formula	symmetry	case	functional	remark	result	lab value
CrB-type YSi	-	-	HSE06	-	mean density of states in a window of roughly ±0.2 eV centred on EF 0.402 states/eV per atom; average vF 5.537 10⁵ m/s	-
B1 Pt2	Pnnm, No. 58	-	HISS	without LO-TO splitting	highest optical phonon frequency at Γ 613 cm^-1	-
K1 Li2 S4 Sb1	I-42m, No. 121	-	SCAN	-	calculated minimum direct band gap 2.479 eV	-
Bi1 Ca2 Cs2 Sb1	P4mm, No. 99	-	PBEsol	-	lowest zone-center optical phonon frequency (negative if imaginary) 41.05 cm^-1; direction-averaged optical dielectric constant 6.726; long-wavelength refractive index n∞ averaged over polarisation directions 2.593	-
ordered MgSb1.25As0.75	P1, No. 1	-	PBEsol	doubtful	direction-averaged optical dielectric constant 10.86; long-wavelength refractive index n∞ averaged over polarisation directions 3.295	-
rhombohedral Bi2Te3	R-3m, No. 166	uniaxial [11-20] strain of -1.5%	rVV10	-	lowest zone-center optical phonon frequency (negative if imaginary) 37.93 cm^-1	-
In3 Sb1 Se2	Immm, No. 71	under 0.5 GPa	HSE06	-	calculated VBM–CBM gap 0.0 eV	-
zincblende AlAs	F-43m, No. 216	sheared by +4.5% between the [001] and [110] axes	r2SCAN	-	calculated minimum direct band gap 2.360 eV	unstrained AlAs (F-43m): smallest direct gap = 3.02 eV (at room temperature)
Al7 Ba2 Zn1	P-4m2, No. 115	-	PBEsol	-	Voigt–Reuss–Hill shear modulus 35.95 GPa; Hill-averaged Young's modulus 88.71 GPa; C11 98.36 GPa; C12 22.33 GPa; C13 39.63 GPa; C33 103.0 GPa	-
NbS	P-6m2	+2% biaxial strain in the (10-10) plane	r2SCAN	-	cell volume per atom 16 Å³/atom	unstrained NbS (P-6m2): volume = 15.55 Å³/atom (diffraction)
ordered Cd0.5Zn0.5S	P63mc, No. 186	-	DSH	-	calculated minimum direct band gap 2.901 eV	-
Al7 As1 In1 N5 P2	Pm, No. 6	uniaxial [010] strain of +1%	r2SCAN	-	unit cell dimension a 5.980 Å; lattice parameter b 3.486 Å; unit-cell parameter c 11.18 Å; ρ 3.640 g cm⁻³; mean nearest-neighbour distance 2.018 Å; distance from phosphorus to the closest atom in its first coordination shell 2.233 Å	-
Zn3Mg2STe4	R3m	on the lattice of Cd3Mg2STe4	AK13	-	calculated minimum direct band gap 1.359 eV	-
Al1 Sn1 Zn1 Zr1	Pmmm, No. 47	-	HSE06	-	calculated VBM–CBM gap 0.0 eV	-
Cl4 Cs1 K2 Tl1	P2/m, No. 10	-	r²SCAN+SOC	-	heat of formation -1.9 eV/atom	-
Mg1 Ni1 O2	I41/amd, No. 141	(001) plane strained biaxially by +2%	HSE06	not the ground state	max. atomic spin moment ms 1.748 μB; strain energy per atom 8.066 meV atom⁻¹; mean in-plane stress σ∥ (positive = tensile) 6.668 GPa	-
NaBO2	Cc	-	M11	-	calculated minimum direct band gap 10.88 eV	-
ordered Cd0.75Mg0.25S0.75Te0.25	R3m, No. 160	-	LC-ωPBE	-	cell volume per atom 26 Å³/atom	-
Au1 Ba1 In3	I4mm, No. 107	(110) plane strained biaxially by -1%	optPBE-vdW	-	mean density of states in a window of roughly ±0.2 eV centred on EF 0.421 states/eV per atom; strain energy per atom 1.517 meV atom⁻¹; mean in-plane stress σ∥ (positive = tensile) -0.758 GPa	-
C1 Mg1 Sc1 Sn1 Ti1	Pmmm, No. 47	-	r2SCAN	-	longest Ti–neighbour distance in the first coordination sphere 2.139 Å	-
ScGaAl2N4	Pm	-1.5% biaxial strain in the (100) plane	PET-OMat-S (machine-learned potential)	-	strain energy per atom 5.632 meV atom⁻¹; mean in-plane stress σ∥ (positive = tensile) -5.154 GPa	-
Al2 Cu1 Pt1	Cmmm, No. 65	-	HSE06	without LO-TO splitting	highest optical phonon frequency at Γ 311 cm^-1	-
Hf1 O2	Pca21, No. 29	(001) plane strained biaxially by -3%	PBEsol	-	lowest zone-center optical phonon frequency (negative if imaginary) 125.8 cm^-1; average lattice thermal conductivity at 300 K 14.32 W/mK; average lattice thermal conductivity of the isotopically pure crystal at 300 K 14.38 W/mK	unstrained Hf1 O2 (phase not stated): thermal conductivity = 1.14 W/(m K) (298 to 698 K)
ordered Sn0.125Si0.875	P-4m2, No. 115	-	HSE12	-	calculated minimum direct band gap 1.083 eV	-